formula	symmetry	method	remark	result	experimental value
NiTeO4	P21/c	r2SCAN linear response	-	magnon bandwidth from linear-response theory 34 meV; θCW (linear response) -110 K; spin-wave speed c from linear-response exchange parameters 14.6 km s⁻¹	-
W2NiB2	Immm	r²SCAN	-	magnetic moment 0.00 μ_B/atom	-
LiZr2Tc	P4/mmm	r²SCAN	-	formation energy -0.10 eV per atom	-
Sc3Hf2AuGa3	P6_3/mcm	r²SCAN	-	formation energy -0.55 eV per atom	-
Mn2VO4	Cmc2_1	r²SCAN	-	site magnetic moment (max.) 4.12 Bohr magnetons; volume magnetization μ0M 0.00 T; lowest energy among non-FM spin configurations, referenced to FM -46 meV per magnetic atom	-
Ba4CrF10	P-1	r2SCAN+U	-	formation energy -3.85 eV per atom	-
Sm5CuBi3	Pnma	r²SCAN	-	volumetric mass density 8.97 g/cc; ΔE vs. competing phases 48 meV/atom; density of states at the Fermi level 0.67 per eV per atom	-
YScF6	Fm-3m	PBE0	-	calculated Eg (direct) 10.16 eV; volumetric mass density 2.79 g/cc	-
MgSiN2	Pmc2_1	HSE	-	calculated Eg (direct) 4.75 eV; volumetric mass density 3.17 g/cc	MgSiN2 (Pna21): smallest direct gap = 6.35 eV (film, optical transmittance), density = 3140 kg/m³ (ceramic, 300 K)
SrB2O3F2	P31m	r²SCAN	-	volume 9.8 A^3/atom	-
TbHCl2	P6_3/mmc	rev-vdW-DF2	4f moments left out	magnetic moment 0.00 μ_B/atom	-
K2Cu2ZnO4	I4/mmm	HSE	-	calculated Eg (direct) 2.15 eV	-
β-Nb2C	-	r²SCAN	-	volume 14.1 A^3/atom	-
Na2TeI6	R-3	G0W0 with spin-orbit coupling	-	calculated band-gap energy 2.77 eV	-
WOs2Si2	P-3m1	r²SCAN	-	magnetic moment 0.00 μ_B/atom	-
MgCd2S3	Imm2	r2SCAN+rVV10	-	magnetic moment 0.00 μ_B/atom	-
C6H4O2S2	P-1	r2SCAN+D4	-	formation energy -0.15 eV per atom	-
rock-salt BeO	-	GGA-PBE	-	volume 6.1 A^3/atom	BeO (P63mc): volume = 6.90 Å³/atom (diffraction)
orthorhombic BiSbSe3	-	HSE	-	calculated band-gap energy 1.41 eV	-
V5O11	C2/m	r²SCAN	-	formation energy -2.52 eV per atom	-
BaB2O4	P2_1/c	r²SCAN	-	formation energy -2.90 eV per atom	-
CeCrOsO6	Pna2_1	r2SCAN+U	-	site magnetic moment (max.) 2.25 Bohr magnetons; volume magnetization μ0M 0.00 T	-
Tl4CdO3	P3m1	r²SCAN	-	volume 22.6 A^3/atom	-
Be5CP2	I-4m2	r2SCAN+rVV10	-	calculated Eg (direct) 1.07 eV	-
VO(OH)	P-1	r2SCAN+U+rVV10	-	formation energy -1.98 eV per atom	-
LaPt3Cu2	P6/mmm	r²SCAN	-	magnetic moment 0.00 μ_B/atom	-
SnCl2F2	Cmce	HSE	-	calculated Eg (direct) 4.00 eV	-
CsAlGeSi4	I-4m2	r²SCAN	-	formation energy -0.02 eV per atom	-
La2O2Te	I4/mmm	r²SCAN	-	K0 72 GPa	-
KCu4Se4	Cmmm	PBEsol, fully quasi-harmonic	-	average linear CTE at room temperature from full quasi-harmonic PBEsol calculations 30.6 ×10⁻⁶ K⁻¹	-
TiF3	Pm	r2SCAN+U	-	site magnetic moment (max.) 0.78 Bohr magnetons; volume magnetization μ0M 0.26 T; lowest energy among non-FM spin configurations, referenced to FM 1 meV per magnetic atom	-
EuZr2NbN4	P63/mmc	r²SCAN	-	K0 218 GPa	-